Simulation summary

antifluorite Rb2S; RPBE; V/N: 42.9 Å³/atom [measured: volume 37.31 Å³/atom (diffraction)]
Na6MnO4 (space group P63mc, hexagonal); PBE+U; V/N: 14.2 Å³/atom
K4ZnAsP (space group R3m), +1.5% uniaxial strain along [11-20]; MACE-MPA-0 (machine-learned potential); V/N: 36.1 Å³/atom
cubic Heusler Ni2MnGa; r2SCAN; V/N: 12.0 Å³/atom